Calculated properties

the manganese gallium germanide MnGaGe (P4/nmm, tetragonal) was studied in DFT-r2SCAN, where its magnetic moment per atom equals 0.00 μB/atom. As measured, it has a net moment of 0.553 μB/atom (at 4.2 K, from the saturation magnetisation).
Within r²SCAN+rVV10, the indium nitride In2N (P6_3mc, hexagonal) is found to have a magnetic moment per atom of 0.00 μB/atom.
Within DFT-r2SCAN, the lanthanum osmium oxide LaOsO3 (Pnma, orthorhombic) (remark: the magnetic order is undecided) is found to have a magnetic moment per atom of 0.20 μB/atom.
Within DFT-r2SCAN, ThHfSi2O8 (I-4m2) is found to have a magnetic moment per atom of 0.00 μB/atom.
Within DFT-r2SCAN, ZnAl2GeAs4 (I-42m, tetragonal) is found to have a magnetic moment per atom of 0.00 μB/atom.
Within DFT-r2SCAN, Rb8Zn8Mo12O47(O2) (P1, triclinic) is found to have a magnetic moment per atom of 0.00 μB/atom.
Within r²SCAN+rVV10, Nb(SeO3)F3 (R-3) is found to have a magnetic moment per atom of 0.00 μB/atom.
Within DFT-r2SCAN, the sodium hafnium nitride Na2Hf9N12 (C2/m, monoclinic) is found to have a magnetic moment per atom of 0.00 μB/atom.
LiSb2Te2 (Cm, monoclinic) was studied in r²SCAN+rVV10, where its magnetic moment per atom equals 0.00 μB/atom.
the iron nickel germanide FeNiGe (F-43m, cubic) was studied in DFT-r2SCAN, where its magnetic moment per atom equals 1.31 μB/atom.
Within DFT-r2SCAN, BaAl2C2 (P-3m1) is found to have a magnetic moment per atom of 0.00 μB/atom.
La6Cu7GaO14 (R-3) was studied in DFT-PBEsol, where its magnetic moment per atom equals 0.00 μB/atom.
the potassium beryllium titanium oxide K2BeTiO4 (Pca2_1, orthorhombic) was studied in r²SCAN+rVV10, where its magnetic moment per atom equals 0.00 μB/atom.
dizinc titanate (Zn2TiO4) (R-3, rhombohedral) was studied in r²SCAN+rVV10, where its magnetic moment per atom equals 0.00 μB/atom.
Within HSEsol, the lutetium tin oxide Lu2SnO (Cmcm, orthorhombic) is found to have a magnetic moment per atom of 0.00 μB/atom.
the zirconium telluride Zr2Te (P4/nmm, tetragonal) was studied in DFT-r2SCAN, where its magnetic moment per atom equals 0.00 μB/atom.
FeNi6Al intermetallic (P4/mmm, tetragonal) was studied in DFT-r2SCAN, where its magnetic moment per atom equals 0.79 μB/atom.
the zirconium zinc antimonide Zr5ZnSb2 (Pnma, orthorhombic) was studied in r²SCAN+rVV10, where its magnetic moment per atom equals 0.00 μB/atom.
Ba8Ru7O24 (P3m1) was studied in DFT-r2SCAN (remark: the magnetic order is undecided), where its magnetic moment per atom equals 0.00 μB/atom.
Within DFT-r2SCAN, LiCu3AlSbO6 (P312, trigonal) is found to have a magnetic moment per atom of 0.00 μB/atom.
siliceous ferrierite (SiO2) (Immm) was studied in r²SCAN+rVV10, where its magnetic moment per atom equals 0.00 μB/atom.
In(TeO4)(OH) (P-1, triclinic) was studied in DFT-r2SCAN, where its magnetic moment per atom equals 0.00 μB/atom.
elemental rhodium (Rh) (Cmcm, orthorhombic) was studied in DFT-r2SCAN, where its magnetic moment per atom equals 0.00 μB/atom.
the lithium magnesium aluminum telluride LiMg2AlTe4 (I-42m, tetragonal) was studied in DFT-r2SCAN, where its magnetic moment per atom equals 0.00 μB/atom.
the scandium bismuth oxide Sc9Bi5O5 (C2/m, monoclinic) was studied in r²SCAN+rVV10, where its magnetic moment per atom equals 0.00 μB/atom.
Cu3Te2 (P21/m) was studied in DFT-r2SCAN, where its magnetic moment per atom equals 0.00 μB/atom.
Zn2(AsO4)(OH) (Pnnm) was studied in DFT-r2SCAN, where its magnetic moment per atom equals 0.00 μB/atom.
Within DFT-r2SCAN, the thorium tin nitride ThSnN (P4/nmm, tetragonal) is found to have a magnetic moment per atom of 0.00 μB/atom.
the lanthanum ruthenium rhodium hydride LaRuRhH2 (C2/c, monoclinic) was studied in DFT-r2SCAN (remark: the magnetic order is undecided), where its magnetic moment per atom equals 0.06 μB/atom.
Within DFT-PBEsol, rutile CrO2 (P42/mnm) is found to have a magnetic moment per atom of 0.67 μB/atom. In the lab, it shows a saturation moment per atom of 0.677 μB (extrapolated to 0 K).
Hf3PbB5 (P-6m2) was studied in DFT-r2SCAN, where its magnetic moment per atom equals 0.00 μB/atom.
Within r²SCAN+rVV10, the potassium yttrium oxide KYO2 (R-3m, rhombohedral) is found to have a magnetic moment per atom of 0.00 μB/atom.